Simulation summary

We ran r2SCAN on tetragonal SrLi2Si2 (strontium lithium silicide) [I4/mmm, no. 139] and found that its electronic density of states near the Fermi level (within about 0.2 eV) is 0.345 states/eV per atom. When Ga3P2As [P3m1] (at 8 GPa) is calculated with PET-MAD-S 1.6 (machine-learned potential), the cell volume per atom is 19 Å³ per atom. In the lab, Sn (I41/amd) shows a Poisson's ratio of 0.36. When bct tin [I4/mmm, no. 139] is calculated with PBEsol, the C13 is 53.34 GPa, the C33 is 69.96 GPa, the C44 is 16.65 GPa and the ν_H is 0.396. When CoCuGaSb [Pmc21] is calculated with PBEsol, the cell volume per atom is 15 Å³ per atom. When InBi (P4/nmm) is measured, the volume is 29.88 Å³/atom (diffraction). When tetragonal indium bismuthide [P4/nmm, no. 129] is calculated with PBE+D3(BJ), the cell volume per atom is 29 Å³ per atom. We ran PBE on rhombohedral LiYS2 (lithium yttrium sulfide) [R-3m, no. 166] (using the LiScS2 cell parameters) and found that its calculated bandgap is 1.4 eV. We ran PBE on tetragonal ordered Sr0.5Ba0.5H2 [P4/mmm, no. 123] and found that its reciprocal of the direction-averaged inverse hole effective mass is 0.381 m_0. We ran SCAN on trigonal Al2CS [P3m1, no. 156] (-2.4% biaxial strain parallel to (11-20), zero out-of-plane strain) and found that its reciprocal of the direction-averaged inverse hole effective mass is 0.555 m_0. We ran PBEsol on tetragonal ZrTi2N3 (zirconium titanium nitride) [I4/mmm, no. 139] (uniaxial strain ∥ [100]: -3%) and found that its cell volume per atom is 10 Å³ per atom. When an isolated sheet of ordered MoS0.5Se1.5 (+4% uniaxial strain along the shortest lattice vector, other dimensions fixed) is calculated with Stillinger-Weber (force field) (remark: without LO-TO splitting), the ω_max(Γ) is 468 cm-1. When rhombohedral YSbTeSe [R3m, no. 160] (using the YBiTeSe cell parameters) is calculated with PBEsol, the electronic density of states near the Fermi level (within about 0.2 eV) is 0.506 states/eV per atom and the ⟨v_F⟩ is 4.034 10⁵ m/s. As measured, unstrained YCoGa5 (P4/mmm) has a band gap of 0 eV (a metal, no gap). When tetragonal YCoGa5 intermetallic [P4/mmm, no. 123] (ε_biax = +4.5% in the (001) plane) is calculated with PBE, the calculated bandgap is 0.0 eV. We ran PBEsol on zincblende Si0.5Sn0.5 and found that its cell volume per atom is 27 Å³ per atom. We ran r2SCAN on monoclinic InAl5N6 (indium aluminum nitride) [Cm, no. 8] and found that its mean distance between the aluminum site and the 4 closest atoms is 1.907 Å. When an isolated sheet of lead(II) sulfide is calculated with TPSS, the CBM depth below vacuum is 2.6 eV. When ZnSiN2 [R-3m] (+1.8% shear strain between [0001] and [11-20]) is calculated with GLLB-SC, the electron effective mass is 0.42 m_0. When trigonal ordered Mg0.75Zn0.25O [P3m1, no. 156] (+3% biaxial strain parallel to (11-20), zero out-of-plane strain) is calculated with PBE0, the calculated minimum vertical band gap is 4.374 eV. We ran PBE on rhombohedral Ni2ZrTiO6 (nickel zirconium titanium oxide) [R3, no. 146] and found that its unit-cell parameter a is 5.218 Å, its cell length c is 13.85 Å, its theoretical density is 5.375 g/cc and its average distance from each atom to its closest neighbor is 1.981 Å. We ran PET-OMat-S (machine-learned potential) on tetragonal La2Co2AlAs (lanthanum cobalt aluminum arsenide) [P4mm, no. 99] (remark: without LO-TO splitting) and found that its ω_max(Γ) is 311 cm-1. Experimentally, LiNbO3 (R-3c) has a = 5.138, c = 13.499 Å (diffraction). Experimentally, LiNbO3 (R3c) has a density of 4.7 g/cm³ (single crystal, Li-deficient). When paraelectric LN [R-3c, no. 167] is calculated with LDA, the unit-cell parameter a is 5.130 Å, the cell length c is 13.56 Å, the theoretical density is 4.767 g/cc, the average distance from each atom to its closest neighbor is 1.936 Å and the closest interatomic contact involving niobium is 1.968 Å. We ran LDA on hexagonal ordered W0.5Mo0.5Se2 [P-6m2, no. 187] and found that its cell volume per atom is 20 Å³ per atom. When monoclinic GeSi2N4 [Cc, no. 9] (ε_biax = +2% in the (001) plane) is calculated with PET-OMAD-S (machine-learned potential), the total energy per atom referenced to zero strain is 11.76 meV atom⁻¹ and the mean biaxial stress (tension positive) is 9.014 GPa. When orthorhombic TaNb5As2P4 [Imm2, no. 44] is calculated with SevenNet-0 (machine-learned potential), the lowest Γ-point phonon frequency excluding acoustic modes (imaginary reported as negative) is 43.52 cm-1. When monoclinic ordered Mg0.5Zn0.5S [Cm, no. 8] is calculated with mBJ, the calculated bandgap is 4.4 eV.